DFT results

At the r2SCAN level, the Zr-Ru-Zn compound ZrRu$_{2}$Zn (P4/mmm, tetragonal) shows a mean atomic volume of 15.2 Å^3/atom.
According to mBJ, MnGe$_{2}$I$_{6}$ (C2/m, monoclinic) has a magnetic moment per atom of 0.56 Bohr magnetons per atom.
At the HSE06 level, the Ni-Hg compound Ni$_{7}$Hg (Fm$\bar{3}$m, cubic) shows a computed VBM–CBM gap of 0.00 eV.
At the PBEsol level, CuSn$_{2}$GaO$_{4}$ (copper tin gallium oxide) (C2/m, monoclinic) (remark: without LO-TO splitting) shows a maximum zone-center phonon frequency (no LO-TO splitting) of 640 cm^-1.
According to r²SCANh, Ca$_{5}$VO$_{6}$ (calcium vanadium oxide) (C2/m, monoclinic) (+1% strain applied along the [010] axis) (remark: not the ground state) has a mean atomic volume of 13.1 Å^3/atom.
At the GAM level, RuO2 (P42/mnm) shows a mean atomic volume of 10.9 Å^3/atom. Measurements on RuO2 (P42/mnm) find a volume of 10.46 Å³/atom (diffraction).
At the r²SCAN+SOC level, Pt2CuGa (I4/mmm) shows a mean atomic volume of 13.9 Å^3/atom.
At the B3LYP level, Sc$_{2}$InN$_{3}$ (scandium indium nitride) (I4/mmm, tetragonal) (under biaxial strain of +0.75% in the (001) plane) shows a computed VBM–CBM gap of 2.07 eV.
According to PBEsol, Sr$_{2}$AlO$_{3}$H (I4mm, tetragonal) has a θ$_{D}$^el of 527.8 K.
At the PBEsol level, the Mo-Pt-Ni compound MoPtNi$_{2}$ (I4/mmm, tetragonal) shows an electron-phonon resistivity at 300 K of 16.4 μΩ cm.
At the PBEsol level, BeInAlSeS$_{3}$ (P1, triclinic) shows a mean atomic volume of 21.3 Å^3/atom.
At the HSE12s level, the Ta-Mn-Fe-Ru compound Ta$_{2}$MnFeRu$_{4}$ (I4/mmm, tetragonal) shows a density of states within about 0.4 eV of the Fermi energy of 0.261 states/eV per atom, a spin polarisation near the Fermi level of 45.85 %, a G$_{VRH}$ of 129.0 GPa, an E$_{Hill}$ of 330.4 GPa, a highest spin moment of any atom of 4.326 μB and a Poisson's ratio ν$_{H}$ in the Hill approximation of 0.281.